Calculated properties

compound & symmetry & system & functional & remark & result & measured \\
\hline
CdMg$_{2}$Se$_{3}$ & #36 & - & optB88-vdW & - & volume per atom 27.5 Å³/atom & - \\
RhFeSrP$_{2}$ & #119 & - & HSE06 & - & formation energy -0.73 eV per atom & - \\
MgAuPd2 & P4/mmm & - & r²SCAN & without LO-TO splitting & highest optical phonon frequency at Γ 235 cm-1 & - \\
BaSiN$_{2}$ & #122 & - & HSE06 & - & frequency of the lowest Γ-point optical mode (negative values denote imaginary frequencies) 87.63 cm-1 & - \\
PbZrHf$_{2}$O$_{8}$ & #82 & - & GGA-PBEsol & - & average electronic part of the relative permittivity 5.975; direction-averaged n(0) 2.444; optical anisotropy Δn (n$_{e}$ − n$_{o}$) -0.157 & - \\
Al$_{3}$WTi$_{2}$ & #65 & - & HSE06 & - & near-Fermi-level density of states (DOS, window half-width ≈ 0.2 eV) 0.586 states/eV per atom & - \\
CuRbCs$_{4}$O$_{2}$S & #123 & - & HSE06 & doubtful: it includes the strain energy of another functional's geometry & formation energy -1.01 eV per atom & - \\
CdHg2SeTe2 & I-4m2 & - & r²SCAN & - & calculated band gap 0.00 eV & - \\
RhCu & Pm-3m & - & r²SCAN & - & mass density 10.79 g/cc; nearest-neighbor distance averaged over all atoms 2.553 Å; lattice parameter along the a axis 2.948 Å; mean Cu-site bond distance (CN = 8) 2.553 Å & - \\
HgNa$_{2}$O$_{2}$ & #139 & -1% uniaxial strain along [100] & GGA-PBEsol & - & frequency of the lowest Γ-point optical mode (negative values denote imaginary frequencies) 101.4 cm-1; Tr(κ$_{L}$)/3 at 300 K 5.387 W/m·K; κ$_{lat}$ ⊥ c at 300 K 4.687 W/m·K; κ$_{ph}$ ∥ c at 300 K 6.787 W/m·K; mean κ$_{lat}$ of the monoisotopic crystal at T = 300 K 5.419 W/m·K & - \\
CdIn4P4Se & R3m & +1.2% shear strain between [1-100] and [11-20] & GW (G0W0 from r²SCAN) & - & calculated band gap 1.19 eV & - \\
BiCaSbF$_{8}$ & #8 & - & LAK & - & calculated minimum direct band gap 5.354 eV & - \\
K2NiF4-type SnBa$_{2}$O$_{4}$ & - & +1.5% uniaxial strain along [100] & GGA-PBEsol & - & strain energy E$_{s}$ 1.654 meV per atom; uniaxial stress (tension positive) 2.315 GPa & - \\
TiO2 & P-3m1 & - & r²SCAN+D3(BJ) & - & largest normal-mode wavenumber at the simulation cell's Brillouin-zone center 652.1 cm-1 & - \\
SrAgSCl & P4/nmm & - & r²SCAN & - & conduction-band effective mass 0.32 mₑ & - \\
Al$_{4}$Ga$_{2}$PdY & #123 & - & SCAN+rVV10 & - & formation energy -0.66 eV per atom & - \\
Hg$_{4}$BeSe$_{5}$ & #82 & - & QSGW & - & calculated minimum direct band gap 0.785 eV & - \\
SrCO$_{3}$ & #160 & -1.5% uniaxial strain along [0001] & SevenNet-0 (machine-learned potential) & - & volume per atom 13.3 Å³/atom & unstrained SrCO3 (Pnma): volume 12.95 Å³/atom (diffraction) \\
Ga$_{2}$In$_{3}$As$_{5}$ & #44 & - & r²SCAN & - & mass density 5.467 g/cc; nearest-neighbor distance averaged over all atoms 2.516 Å; lattice parameter along the a axis 4.187 Å; lattice parameter b 20.94 Å; c 5.949 Å; avg. distance from In to its 4 NNs 2.632 Å & - \\
ZnSiS$_{3}$ & #148 & - & vdW-DF-C09 & without LO-TO splitting & highest optical phonon frequency at Γ 460 cm-1 & - \\
Li$_{2}$SiSe$_{2}$S & #9 & - & GGA-PBEsol & doubtful & conduction-band effective mass 0.46 mₑ & - \\
Pt$_{2}$W & #139 & - & SCAN & doubtful: the average over energy may be far from the value at the Fermi level itself, and can even change the other way & near-Fermi-level density of states (DOS, window half-width ≈ 0.2 eV) 0.392 states/eV per atom & - \\
KLiCdSe2 & I-4m2 & - & GGA-PBEsol & - & calculated minimum direct band gap 1.361 eV & - \\
Ti$_{3}$TaCN & #8 & - & GGA-PBEsol & - & volume per atom 12.7 Å³/atom & - \\
LiTlInNbTe4 & I222 & - & PBE0 & - & calculated minimum direct band gap 2.369 eV & - \\
Cr2Sn & I4/mmm & - & mBEEF & - & near-Fermi-level density of states (DOS, window half-width ≈ 0.2 eV) 0.770 states/eV per atom; average Fermi velocity 3.504 10⁵ m/s & - \\
Ca$_{4}$N$_{2}$ClI & #166 & - & HSE06 & - & calculated minimum direct band gap 3.530 eV & - \\
HgCd$_{2}$MgS$_{4}$ & #38 & - & GGA-PBEsol & - & polycrystalline transverse sound velocity 1.858 km/s; Debye temperature from elastic constants 215.2 K & - \\
IrAlLi$_{2}$O$_{4}$ & #10 & - & r²SCAN & - & lattice parameter along the a axis 5.019 Å; lattice parameter b 2.932 Å; c 5.165 Å; mass density 6.906 g/cc; nearest-neighbor distance averaged over all atoms 1.989 Å; β angle of the conventional unit cell 110.0 deg & - \\
NiScLiGe & #216 & - & MACE-MPA-0+D3(BJ) (machine-learned potential) & without LO-TO splitting & highest optical phonon frequency at Γ 458 cm-1 & - \\
BeBa$_{2}$N$_{2}$ & #139 & - & WC & - & calculated band gap 0.78 eV & - \\
SnHf$_{2}$S$_{3}$Se$_{3}$ & #156 & +3% biaxial strain in the (0001) plane, other dimensions held & B3LYP+SOC & - & calculated band gap 1.32 eV & - \\